Computed values

## Ca3SbPO8 (R3m, rhombohedral), keeping the Ca3AsPO8 lattice
GGA-PBEsol results
remark: doubtful
m_h* (harmonic average over directions): 2.008 m0

## Nb-Ti-Re compound Nb2TiRe (P2/m, monoclinic), biaxially strained by -2.4% in the (001) plane
PET-OMAD-S (machine-learned potential) results
lowest zone-centre optic mode frequency (negative when imaginary): 143.9 cm^-1

## BiVP2Br2 (P-6m2, hexagonal)
PET-OMat-S (machine-learned potential) results
remark: doubtful: it includes the strain energy of another functional's geometry
formation energy per atom: -0.32 eV atom⁻¹

## cubic SrTiO3, [001] axis strained uniaxially by -3%
LDA results
remark: without LO-TO splitting
highest Γ-point phonon frequency: 635 cm^-1
observed: unstrained SrTiO3 (cubic perovskite, Pm-3m): highest zone-centre phonon 546.1 cm⁻¹ (single crystal, 300 K, FTIR reflectivity)

## Ta-Co-Ni-Al compound TaCoNiAl (P4mm, tetragonal)
GGA-PBEsol results
remark: doubtful: it includes the strain energy of another functional's geometry
formation energy per atom: -0.41 eV atom⁻¹

## CuScO2 (copper scandium oxide) (P6_3/mmc, hexagonal), keeping the CuGaO2 lattice
GGA-PBEsol results
computed energy gap: 1.99 eV
observed: unstrained CuScO2 (phase not stated): optical gap 3.3 eV

## LiMn4O8 (lithium manganese oxide) (R-3m, rhombohedral), [0001] axis strained uniaxially by +2%
GGA-PBEsol results
unit-cell edge length a: 5.633 Å
c: 15.33 Å
theoretical density: 4.194 g/cm³
mean distance to the closest neighbouring atom: 1.925 Å
minimum distance from O to its nearest neighbors: 1.892 Å
maximum first-shell bond length around oxygen: 1.926 Å

## cubic BaZrO3, initial structure: R3m
GW (G0W0@PBE) results
computed minimum vertical band gap: 4.852 eV
observed: smallest direct gap 4.86 eV (cubic perovskite, UV-visible transmittance)

## Ag (Fm-3m)
GFN1-xTB (tight binding) results
bulk modulus K: 112 GPa
observed: bulk modulus 100.7 GPa (300 K)

## CuFe5Se6 (copper iron selenide) (P-3m1, trigonal), [11-20] axis strained uniaxially by -3%
SevenNet-l3i5 (machine-learned potential) results
atomic volume: 16.1 A^3/atom

## CsRbCl8 (Pc)
GGA-PBE results
remark: doubtful
m_h* (harmonic average over directions): 4.818 m0

## thortveitite-type In2Si2O7
r²SCAN results
remark: without LO-TO splitting
highest Γ-point phonon frequency: 1154 cm^-1
observed: highest zone-centre phonon 1175 cm⁻¹ (infrared spectroscopy)

## Hf2WTiO8 (hafnium tungsten titanium oxide) (C2/m, monoclinic)
PET-MAD-S 1.6 (machine-learned potential) results
remark: without LO-TO splitting
highest Γ-point phonon frequency: 746 cm^-1

## GeSe, 2D sheet, under an in-plane biaxial strain of -1.5%
GGA-PBE results
strain energy: 3.032 meV/atom
average in-plane stress (tensile positive): -0.803 N/m

## ordered Ta0.5Nb0.5N (Imm2, orthorhombic)
SevenNet-l3i5+D3(BJ) (machine-learned potential) results
atomic volume: 10.7 A^3/atom

## Ca2TiTaO6 (calcium titanium tantalum oxide) (P4/mmm, tetragonal)
GGA-PBE results
formation energy per atom: -3.09 eV atom⁻¹